Within r2SCAN, ZrTe (space group R-3m, no. 166) is found to have a largest atomic moment of 0.33 μB, a magnetisation of 0.02 T, a size of the spin polarisation at Fermi level of 20 % and a lead of parallel spins over the best other order of 6 meV per magnetic atom. Li vacancy in Li3CuO2 (space group Ibam) was studied in a hydrogen-like model (on r²SCAN's band mass) (remark: a hydrogen-like estimate), where its defect's acceptor level, above the valence-band top equals 0.13 eV and its defect's deepest level, from the nearer band edge equals 0.13 eV. CdZn4Be3Se8 (space group P1) was studied in r2SCAN, where its bulk modulus equals 67 GPa. MgCo2N2 (space group P-3m1, no. 164) was studied in r2SCAN, where its density equals 6.21 g/cm³, its cohesive energy equals 4.38 eV/atom and its states at Fermi level equals 0.201 per eV per atom. The (110) surface of CaCu7O12 (space group Im-3) was studied in RPBE (remark: relaxed again to a volume 8% larger than its try's), where its adsorption energy of H by RPBE equals -2.17 eV, its adsorption energy of Cl by RPBE equals 0.38 eV and its adsorption energy of H less that of Cl by RPBE equals -2.55 eV. Within r2SCAN, Co5Pt4 (space group Cmcm, no. 63) is found to have a bulk modulus of 225 GPa. Within r2SCAN, MoAlSi(20-1) (space group C2, no. 5) is found to have a work function of 4.46 eV. Ni2AlSi(21-30) (space group P63/mmc, no. 194) (no spin) was studied in r2SCAN, where its work function equals 4.96 eV. LiMgBeAlTe4 (space group I-4, no. 82) was studied in r²SCAN+rVV10, where its volume equals 28.5 Å³/atom. Within r2SCAN, VRuSi (space group Pnma, no. 62) is found to have a largest atomic moment of 1.33 μB, a magnetisation of 0.00 T, a size of the spin polarisation at Fermi level of 0.00 % and a lead of parallel spins over the best other order of -62 meV per magnetic atom. Within r2SCAN, BaPbO2(001) (space group C2/c, no. 15) is found to have a surface energy of 0.26 J/m2. Within optB86b-vdW, CuIrTe2 (space group R3m) is found to have a volume of 23.0 Å³/atom. Au2HfIn (space group Fm-3m, no. 225) (compare: mixture) was studied in BEEF-vdW, where its formation energy in BEEF-vdW equals -0.322 eV per atom, its spread of the formation energy over BEEF-vdW's ensemble equals 0.146 eV per atom, its spread of the energy above the mixture of its competing phases equals 43 meV per atom and its share of the ensemble in which it lies below the mixture of its competing phases equals 24 %. Within r2SCAN, Hf2Si3 (space group P2/m) is found to have a net moment of 0.00 μB/atom. K2Pd5AlAs2 (space group I4/mmm) was studied in r2SCAN, where its energy of formation equals -0.60 eV/atom. Within r2SCAN, Ni3AuN (space group P63/mmc, no. 194) is found to have a bulk modulus of 194 GPa. ordered In0.5GaAl0.5O3 (space group C2/m, no. 12) was studied in HSE06, where its theoretical band gap equals 4.16 eV. The (11-23) surface of Sc3WRu4 (space group R-3m) was studied in r2SCAN, where its work function equals 3.63 eV. Sc2NiRu(311) (space group Fm-3m, no. 225) was studied in r2SCAN, where its surface energy equals 2.08 J/m2. Within r2SCAN, ordered Mg0.25Cd0.75Te (space group Pmn21, no. 31) is found to have an energy of formation of -0.69 eV/atom. Within r2SCAN, Hf3Sb2 (space group I4/mmm, no. 139) is found to have a shear modulus of 58 GPa and a Young's modulus of 146 GPa. The (001) surface of Ta3Nb4B4C4 (space group Immm) was studied in RPBE (remark: on (001), O next to Nb, H to C and Nb), where its barrier to splitting gaseous H2O in RPBE equals 0.44 eV, its barrier to splitting adsorbed H2O in RPBE equals 0.70 eV and its transition-state energy for splitting H2O in RPBE equals 0.44 eV. LuRh2B2 (space group I4/mmm) was studied in r2SCAN, where its volume equals 12.6 Å³/atom. Na17BaMg18RhBi17(001) (space group Cm, no. 8) was studied in r2SCAN, where its adsorption energy of whole CH4 in r2SCAN equals -0.12 eV. Within r2SCAN, Mn8Pt7Be(101) (space group I4/mmm, no. 139) is found to have a surface energy of 1.89 J/m2. Within r2SCAN, Cu2Sc2O5 (space group Pna21) is found to have a bulk modulus of 156 GPa. K2VO(P2O7) (space group P212121, no. 19) was studied in r²SCAN+U, where its density equals 2.71 g/cm³ and its energy above competing phases equals 8 meV/atom. Within r²SCAN+rVV10, Cs2CuGaAs2 (space group P42/m, no. 84) is found to have a net moment of 0.00 μB/atom. Within the RPA on the volume (on r²SCAN's orbitals), alpha-VO(SO4) (space group P4/n, no. 85) is found to have a volume by the RPA of 11.38 Å³ per atom. Measurements on it find a volume of 11.48 Å³/atom (diffraction). Within HSE06, MgZnAl2GeTe3 (space group Pc, no. 7) is found to have a theoretical band gap of 1.93 eV. Mn3VON3 (space group R3m, no. 160) was studied in r2SCAN, where its shear modulus equals 49 GPa and its Young's modulus equals 131 GPa. CuZn2GaTe4(010) (space group Pc, no. 7) was studied in r2SCAN, where its ionization energy equals 4.97 eV.